Calculated properties

SevenNet-0 (machine-learned potential) predicts that CsRb4CuSb2 (R-3m) has a single-crystal elastic constant C44 of 2.13 GPa, a Γ-point frequency of the computational cell's topmost phonon branch of 218.6 cm-1, an excess enthalpy over a mechanical mixture of R-3m Cs5CuSb2 and R-3m Rb5CuSb2 of -7.419 meV atom⁻¹, a Poisson's ratio (Voigt–Reuss–Hill average) of 0.352, a longitudinal wave speed cL in a polycrystal of 2.188 km/s and an aggregate shear-wave velocity VS of 1.046 km/s.

PET-OMat-S (machine-learned potential) predicts that Hf2Ni4ZnGa (P-3m1) has a single-crystal elastic constant C44 of 57.69 GPa, a Poisson's ratio (Voigt–Reuss–Hill average) of 0.327, a longitudinal wave speed cL in a polycrystal of 4.787 km/s, an aggregate shear-wave velocity VS of 2.428 km/s and a Debye characteristic temperature from elastic data of 333.2 K.

SevenNet-l3i5 (machine-learned potential) predicts that Hf3N (P6322) has a single-crystal elastic constant C44 of 59.47 GPa, a Poisson's ratio (Voigt–Reuss–Hill average) of 0.313, a longitudinal wave speed cL in a polycrystal of 3.958 km/s, an aggregate shear-wave velocity VS of 2.066 km/s and a Debye characteristic temperature from elastic data of 265.6 K.

When TiTaNb (alloy, Im-3m) is measured, the Debye temperature is 222 K (calorimetric, T³ term of normal-state heat capacity). PET-OMAD-S (machine-learned potential) predicts that TiTaNb (I4mm) has a single-crystal elastic constant C44 of 9.09 GPa, a Poisson's ratio (Voigt–Reuss–Hill average) of 0.445, a longitudinal wave speed cL in a polycrystal of 3.859 km/s, an aggregate shear-wave velocity VS of 1.211 km/s and a Debye characteristic temperature from elastic data of 159.2 K.

As measured, HgTe (F-43m) has a Poisson's ratio of 0.344 (isotropic average of measured elastic constants) and a longitudinal speed of sound of 2.76 km/s (298 K). As measured, HgTe (zincblende, F-43m) has a Debye temperature of 143 K (T → 0 limit, from elastic constants, ultrasonic pulse superposition). Stillinger-Weber (force field) gives wurtzite HgTe a single-crystal elastic constant C44 of 13.02 GPa, a Poisson's ratio (Voigt–Reuss–Hill average) of 0.347, a longitudinal wave speed cL in a polycrystal of 2.759 km/s, an aggregate shear-wave velocity VS of 1.336 km/s and a Debye characteristic temperature from elastic data of 138.4 K.

MACE-MPA-0 (machine-learned potential) gives Ti2NiSi2 (P4/mbm) a single-crystal elastic constant C44 of 125.4 GPa, a Poisson's ratio (Voigt–Reuss–Hill average) of 0.276, a longitudinal wave speed cL in a polycrystal of 7.494 km/s, an aggregate shear-wave velocity VS of 4.169 km/s and a Debye characteristic temperature from elastic data of 575.5 K.

PET-MAD-S 1.6 (machine-learned potential) gives CsRbCd2P2 (P-3m1) a single-crystal elastic constant C44 of 14.98 GPa, a Poisson's ratio (Voigt–Reuss–Hill average) of 0.223, a longitudinal wave speed cL in a polycrystal of 3.702 km/s, an aggregate shear-wave velocity VS of 2.211 km/s and a Debye characteristic temperature from elastic data of 231.4 K.

SevenNet-l3i5 (machine-learned potential) predicts that Cu2PSe4 (I-42m) has a single-crystal elastic constant C44 of 16.25 GPa, a Poisson's ratio (Voigt–Reuss–Hill average) of 0.351, a longitudinal wave speed cL in a polycrystal of 3.239 km/s, an aggregate shear-wave velocity VS of 1.553 km/s and a Debye characteristic temperature from elastic data of 181.0 K.

PET-OMAD-S (machine-learned potential) predicts that ScZrP2 (P4/mmm) has a single-crystal elastic constant C44 of 42.57 GPa, a Poisson's ratio (Voigt–Reuss–Hill average) of 0.265, a longitudinal wave speed cL in a polycrystal of 6.792 km/s, an aggregate shear-wave velocity VS of 3.839 km/s and a Debye characteristic temperature from elastic data of 485.9 K.

PET-OMat-S (machine-learned potential) predicts that TaPd9Sb2 (P4/mmm) has a single-crystal elastic constant C44 of 34.46 GPa and a Poisson's ratio (Voigt–Reuss–Hill average) of 0.375.

PET-OMat-S (machine-learned potential) gives MgTl2SiTe4 (I-42m) a single-crystal elastic constant C44 of 7.82 GPa, a Poisson's ratio (Voigt–Reuss–Hill average) of 0.303, a longitudinal wave speed cL in a polycrystal of 2.281 km/s, an aggregate shear-wave velocity VS of 1.211 km/s and a Debye characteristic temperature from elastic data of 125.7 K.

MACE-MPA-0 (machine-learned potential) gives Ga4B2As3Sb3 (P3m1) a single-crystal elastic constant C44 of 25.02 GPa, a Poisson's ratio (Voigt–Reuss–Hill average) of 0.329 and a calculated Vickers hardness (empirical relation) of 3.507 GPa.

MEAM (force field) predicts that FeCo3Ni8 (P-31m) has a single-crystal elastic constant C44 of 78.36 GPa, a Poisson's ratio (Voigt–Reuss–Hill average) of 0.305, a longitudinal wave speed cL in a polycrystal of 6.051 km/s, an aggregate shear-wave velocity VS of 3.204 km/s and a Debye characteristic temperature from elastic data of 478.1 K.

MACE-MPA-0 (machine-learned potential) gives GdZnSn2 (P4/nmm) a single-crystal elastic constant C44 of 33.45 GPa, a Poisson's ratio (Voigt–Reuss–Hill average) of 0.272, a longitudinal wave speed cL in a polycrystal of 3.757 km/s, an aggregate shear-wave velocity VS of 2.104 km/s and a Debye characteristic temperature from elastic data of 242.2 K.

PBEsol predicts that InSn3 (I4/mmm) has a single-crystal elastic constant C44 of 17.44 GPa.

PET-OMAD-S (machine-learned potential) predicts that TlCdInBr6 (P312) has a single-crystal elastic constant C44 of 7.58 GPa, a Poisson's ratio (Voigt–Reuss–Hill average) of 0.339, a longitudinal wave speed cL in a polycrystal of 2.272 km/s, an aggregate shear-wave velocity VS of 1.121 km/s and a Debye characteristic temperature from elastic data of 116.1 K.